{"compound": "Ti6InSn", "space_group": "Pm-3, cubic", "method": "r2SCAN", "mean atomic volume [Å³/atom]": 18.0}
{"compound": "LaTaO4", "space_group": "Pbca, orthorhombic", "method": "HSE06", "d_max from Ta to its first coordination shell [angstrom]": 2.011}
{"compound": "C20H14N2", "space_group": "P-1, triclinic", "system": "at p = 2 GPa", "method": "r2SCAN+D3(BJ)-ATM", "electron effective mass m* [mₑ]": 2.38}
{"compound": "C6H11AuCl2S3", "space_group": "P212121", "system": "+1% uniaxial strain along [001]", "method": "HSE06+D3", "mean atomic volume [Å³/atom]": 12.7, "expt.": "unstrained C6H11AuCl2S3 (P212121): volume 12.47 Å³/atom (173 K, diffraction)"}
{"compound": "In7Pb5", "space_group": "Pmm2, orthorhombic", "system": "biaxial ε_∥ = +0.75%, (001) plane", "method": "HSE06", "mean atomic volume [Å³/atom]": 28.9}
{"compound": "MgLi2SiSe4", "space_group": "I-42m, tetragonal", "method": "HSE06+BSE", "median photon energy of the optical transitions [eV]": 6.115}
{"compound": "SnSi5C6", "space_group": "R3, rhombohedral", "system": "-2% strain applied along the [0001] axis", "method": "r2SCAN", "lattice parameter a [angstrom]": 5.478, "c [angstrom]": 15.22, "theoretical density [g/cm3]": 4.171, "mean nearest-neighbour distance [angstrom]": 1.892, "distance from silicon to the closest atom in its first coordination shell [angstrom]": 1.854, "d_max from Si to its first coordination shell [angstrom]": 1.955}
{"compound": "CuOCl", "space_group": "Pna21, orthorhombic", "method": "SevenNet-l3i5+D3(BJ) (machine-learned potential)", "mean atomic volume [Å³/atom]": 17.0}
{"compound": "ordered Sc0.8Al0.2N", "space_group": "I4/m, tetragonal", "method": "MACE-MPA-0 (machine-learned potential)", "minimum optical phonon frequency ω_min at the Γ point (imaginary modes negative) [cm^-1]": 102.2}
{"compound": "C2H5Cl", "space_group": "P21/c, monoclinic", "method": "B3PW91", "computed lowest direct band-gap energy E_dir [eV]": 7.621}
{"compound": "Mo6C5", "space_group": "C2/m, monoclinic", "method": "PBEsol", "theoretical density [g/cm3]": 8.691, "mean nearest-neighbour distance [angstrom]": 2.074, "lattice parameter a [angstrom]": 5.304, "lattice parameter b [angstrom]": 9.221, "c [angstrom]": 5.274, "β (conventional cell) [deg]": 109.7}
{"compound": "ZrPtGe", "space_group": "Pnma, orthorhombic", "system": "biaxial ε_∥ = +1%, (001) plane", "method": "AM05", "DOS within ~0.4 eV of E_F [states/eV per atom]": 0.308}
{"compound": "Ni3Zn2Sn", "space_group": "P-3m1, trigonal", "system": "+1.2% [11-20]/[0001] shear strain", "method": "MACE-MPA-0 (machine-learned potential)", "strain energy E_s [meV atom⁻¹]": 0.178, "shear stress [GPa]": 0.357}
{"compound": "CS14", "space_group": "R-3m", "system": "+3% biaxial strain in the (0001) plane", "method": "HSE06+D3", "computed bandgap [eV]": 3.62}
{"compound": "NbWGe2Si2", "space_group": "C2/m, monoclinic", "system": "at p = 10 GPa", "method": "PBEsol", "mean atomic volume [Å³/atom]": 14.0}
{"compound": "Sc2FeAl4Sn2", "space_group": "I4/mmm, tetragonal", "method": "HSEsol", "remark": "without LO-TO splitting", "highest-frequency Γ mode without LO–TO splitting [cm^-1]": 425}
{"compound": "C10H6As4Se4", "space_group": "Fmmm, orthorhombic", "method": "r2SCAN+D3(BJ)-ATM", "E_f [eV per atom]": 0.32}
{"compound": "α-Ga2O3", "space_group": "R-3c, rhombohedral", "system": "biaxial ε_∥ = +1.2%, (10-10) plane", "method": "PBEsol", "strain energy E_s [meV atom⁻¹]": 2.923, "mean in-plane stress σ_∥ (positive = tensile) [GPa]": 4.230}
{"compound": "CO2", "space_group": "P42/mnm", "method": "PET-MAD-S 1.6+D3(BJ) (machine-learned potential)", "K_0 [GPa]": 10, "expt.": "CO2 (I, Pa-3): bulk modulus 6.1 GPa"}
{"compound": "chalcopyrite AgInSe2", "system": "+1.6% strain applied along the [001] axis", "method": "GW (G0W0 from HSE06)", "computed lowest direct band-gap energy E_dir [eV]": 0.991, "median photon energy of the optical transitions [eV]": 5.117, "expt.": "unstrained AgInSe2 (I-42d): band gap 1.18 eV"}
{"compound": "CrAu2", "space_group": "Pnma", "system": "at 3 GPa", "method": "PBEsol", "mean atomic volume [Å³/atom]": 15.8}
{"compound": "Na3LiAl4C4", "space_group": "P-6m2, hexagonal", "method": "PET-OMAD-S (machine-learned potential)", "remark": "without LO-TO splitting", "highest-frequency Γ mode without LO–TO splitting [cm^-1]": 733}
{"compound": "TiGa7", "space_group": "Fm-3m, cubic", "system": "lattice fixed to that of TiAl7", "method": "r2SCAN+D3(BJ)-ATM", "DOS within ~0.2 eV of E_F [states/eV per atom]": 0.471}
{"compound": "AlGaN2", "space_group": "P3m1", "method": "PBEsol", "configurational energy (P-3m1 ordering taken as zero) [meV atom⁻¹]": 2.947}